Calculations on Ca2IrSi3 (Fmmm) with DFT-r2SCAN yield a mean atomic volume of 20.9 Å^3/atom.
Calculations on Cs2NaLuBi2 (Ibam) with DFT-HSE06 yield a computed electronic band gap of 1.30 eV.
With DFT-HSE06, we obtain for Pr2CoPtO6 (P21/c) (remark: 4f levels left out) a computed electronic band gap of 3.29 eV.
With DFT-r2SCAN, we obtain for MgGa4S7 (Pmn21) an energy above hull (E$_{hull}$) of 79 meV/atom, an atomization energy per atom of 3.70 eV per atom and a calculated density of 3.07 g/cc.
Calculations on Sr$_2$Cu$_4$SnAs$_3$ (P$\bar{4}$m2, no. 115) with DFT-r2SCAN yield an EFG V$_{zz}$ (Sr) of 2.20 ×10²¹ V/m², an electric field gradient asymmetry η at the strontium nucleus of 0.68, an unsigned quadrupole coupling constant (QCC) of Sr of 16.2 MHz, a highest Sr NQR frequency of 2.60 MHz, an EFG V$_{zz}$ (Sn) of -27.1 ×10²¹ V/m² and an electric field gradient asymmetry η at the tin nucleus of 0.00.
Calculations on Y$_3$Pt$_{12}$Sn (P4/mmm, no. 123) with DFT-r2SCAN yield a N(E$_F$) including spin-orbit coupling of 0.69 per eV per atom.
With DFT-r2SCAN, we obtain for SrLa$_3$Rh$_4$O$_{12}$ (Pm, no. 6) a formation energy per atom of -2.26 eV per atom.
With DFT-r2SCAN, we obtain for Bi$_6$MgO$_7$(PO$_4$)$_2$ (C2, no. 5) a nearest-neighbour bond length d(P–O) of 1.52 Å, a nearest-neighbour bond length d(Mg–O) of 1.95 Å and a nearest-neighbour bond length d(Bi–O) of 2.09 Å.
With r2SCAN shifted to the HSE06 gap, we obtain for ordered Sr$_{0.5}$Ca$_{0.5}$N (C2/m, no. 12) a computed energy difference ΔE (absorption onset minus band gap) of 0.13 eV, a lowest photon energy with direct absorption coefficient α$_{dir}$ ≥ 10 μm⁻¹ of 1.51 eV, a direct optical absorption coefficient α at λ = 589 nm of 19 per μm and an ideal solar cell efficiency for a 0.5 μm thick absorber with direct absorption only of 29.3 %.
Calculations on Cr4RuIr (F-43m) with DFT-r2SCAN yield a N_3d(E$_F$) of Cr in states/(eV·Cr atom) of 0.74, a N_4d(E$_F$) of Ru in states/(eV·Ru atom) of 0.57 and a N_5d(E$_F$) of Ir in states/(eV·Ir atom) of 0.51.
With DFT-r2SCAN, we obtain for ordered NbAs$_{0.5}$P$_{0.5}$ (Imm2, no. 44) a plasma frequency of 1.69 eV, an rms Fermi velocity ⟨v_F²⟩^(1/2) of 4.41 ×10⁵ m/s, a bulk resistivity × electron mean free path of 83.4 ×10⁻¹⁶ Ω m², a minimum plasma frequency of 0.92 eV, a largest principal value of ω$_p$ of 2.08 eV and a resistivity–mean free path product along the best axis of 55.7 ×10⁻¹⁶ Ω m².
With DFT-HSE06, we obtain for K3Tl3CaBr8 (R-3m) a computed smallest direct gap of 4.36 eV, a computed SOC-corrected band gap of 4.11 eV and a computed minimum vertical band gap in the presence of SOC of 4.11 eV.
Calculations on FrVCl3 (P63/mmc) with r2SCAN+U+rVV10 yield an electron occupation of the 3d subshell per vanadium atom of 3.7, a DOS-weighted average of E − E$_{VBM}$ over occupied V 3d states of -0.97 eV, an electron occupation of the 3p subshell per chlorine atom of 5.6 and a DOS-weighted average of E − E$_{VBM}$ over occupied Cl 3p states of -3.51 eV.
With DFT-r2SCAN, we obtain for Y$_2$Co$_2$Cu (Immm, no. 71) a computed electronic band gap of 0.00 eV.
With DFT-r2SCAN, we obtain for LaIn6Sn (Cmmm) a formation energy per atom of -0.23 eV per atom.
Calculations on ZrCd$_3$ (Pm$\bar{3}$m, no. 221) with DFT-r2SCAN yield a mean atomic volume of 21.1 Å^3/atom. In the lab, ZrCd3 (P4/mmm) shows a volume of 20.99 Å³/atom (diffraction).
Calculations on Na2Si3P3 (C2/m) with DFT-r2SCAN yield a formation energy per atom of -0.39 eV per atom.
With r2SCAN+rVV10, we obtain for BaPbGeS$_4$ (P2$_1$/m, no. 11) an EFG V$_{zz}$ (Ge) of 2.08 ×10²¹ V/m², an electric field gradient asymmetry η at the germanium nucleus of 0.30, an unsigned quadrupole coupling constant (QCC) of Ge of 9.84 MHz and a highest Ge NQR frequency of 1.63 MHz.
With r2SCAN+rVV10, we obtain for V$_2$CS$_2$ (R$\bar{3}$m, no. 166) an absorption cross section per unit volume of a small sphere in water from 400 to 700 nm of 11 μm²/μm³ and an absorption cross section per unit volume of a small sphere in water from 700 to 1350 nm of 5.7 μm²/μm³.
With DFT-r2SCAN, we obtain for Ba$_2$AuZn$_4$Ge$_3$ (P$\bar{4}$m2, no. 115) a mean atomic volume of 21.8 Å^3/atom.
Calculations on Cr$_2$S$_3$ (P$\bar{1}$, no. 2) with DFT-r2SCAN yield an E(VB) − E(VB−1) in the spin channel of the valence-band maximum of 0.01 eV.
Calculations on HfTi$_2$NiRh$_2$Al$_3$ (Amm2, no. 38) with DFT-r2SCAN yield a bulk elastic modulus of 166 GPa.
Calculations on Hf$_2$MnRh (Fm$\bar{3}$m, no. 225) with DFT-r2SCAN yield a mean atomic volume of 16.4 Å^3/atom.
Calculations on Re$_3$S$_4$Cl (P2$_1$/c, no. 14) with DFT-HSE06 yield a computed electronic band gap of 2.53 eV.